Crystal & Symmetry & Functional & Average volume per atom [A^3/atom] & experiment \\
\hline
Y3C12P2 & R-3m & r²SCAN+rVV10 & 12.6 & - \\
Tb2Al & Pnma & r2SCAN & 26.5 & - \\
nitrosyl fluoride (NOF) & Pnma & r²SCAN+rVV10 & 13.2 & - \\
Mg6TiO8 & Fm-3m & r2SCAN & 10.0 & - \\
LuTiTaO6 & P21/c & HSE06 & 11.5 & - \\
TaBP2O9 & I-4c2 & r2SCAN & 12.2 & - \\
La3Mg & P6_3/mmc & r2SCAN & 33.9 & - \\
Tl2Ga4Te9 & P4/m & r2SCAN & 32.5 & - \\
Sr6Sn2NF & Fm-3m & r2SCAN & 28.4 & - \\
ScNi2CuBe2 & Cmmm & r2SCAN & 11.8 & - \\
α-quartz silicon dioxide & P3_221 & r2SCAN & 12.6 & volume 12.56 Å³/atom (diffraction) \\
CsIn5Te8 & P2 & r²SCAN+rVV10 & 40.0 & - \\